Calculated properties

With HSE06+SOC, we obtain for trigonal VPt2S5Se (space group P3m1, #156) a maximum site-projected spin moment of 1.358 μB and a magnitude of the largest atomic orbital magnetic moment of 0.016 μB. Experimentally, NiWO4 (P2/c) has an ordered moment of 2.25 μB (for Ni, by neutron diffraction, on a single crystal). Calculations on wolframite-type nickel tungstate (under biaxial strain of +2% in the (001) plane) with PBEsol (remark: not the ground state) yield a maximum site-projected spin moment of 1.544 μB, a strain energy Es of 7.180 meV per atom and an average of the two in-plane principal stresses (tension taken as positive) of 5.380 GPa. Calculations on trigonal Cd2MnI6 (space group P-31m, #162) (same cell size and shape as Ca2MnI6) with HSE06 yield a maximum site-projected spin moment of 4.563 μB. Calculations on triclinic MnSc2S2Se2 (space group P1, #1) with vdW-DF-cx+U yield a maximum site-projected spin moment of 4.540 μB.